At the HSE level, BaCa2ZnSe4 [Cmcm] shows a calculated widest gap near the Fermi level of 2.630 eV and a calculated gap between filled and empty levels of 2.630 eV. According to GGA-PBEsol, ordered Sr0.75Ca0.25O [No. 65] has a calculated widest gap near the Fermi level of 3.175 eV and a calculated gap between filled and empty levels of 3.175 eV. According to r2SCAN0, C substituting for N in InAl2NP2 [I-4m2] (1 in 5) has a calculated widest gap near the Fermi level of 1.978 eV, a calculated gap between filled and empty levels of 1.978 eV, a net spin moment of the cell of 1 μB and a largest spin moment on one atom of 0.581 μB. According to PBE0, substitutional Eu on the Al site (site 2 of 3) in ordered Ga0.625Al0.375N [No. 160] (11.1% Eu) (remark: doubtful) has a calculated widest gap near the Fermi level of 3.289 eV and a calculated gap between filled and empty levels of 3.289 eV. According to HSE, Cl substituting for As in chalcopyrite CdSiAs2 [I-42d] (1 in 16) has a calculated widest gap near the Fermi level of 0.966 eV and a calculated gap between filled and empty levels of 0.966 eV. In the lab, undoped CdSiAs2 (I-42d) shows a band gap of 1.6 eV. According to rVV10, ordered MoS1.5Te0.5 [No. 26] has a calculated widest gap near the Fermi level of 0.671 eV and a calculated gap between filled and empty levels of 0.671 eV. At the PBE0 level, a neutral Al vacancy (site 1 of 2) in Ga2Al3As5 [C2] (40-atom cell) (remark: doubtful: the moment doesn't fit the electron count, so bands are partly filled on this k-mesh) shows a calculated widest gap near the Fermi level of 1.296 eV, a calculated gap between filled and empty levels of 0.000 eV, a net spin moment of the cell of 1.5 μB and a largest spin moment on one atom of 0.311 μB. According to GGA-PBEsol, K substituting for Rb in Rb2PdCl4F2 [C2/m] (1 in 8) has a calculated widest gap near the Fermi level of 1.297 eV and a calculated gap between filled and empty levels of 1.297 eV.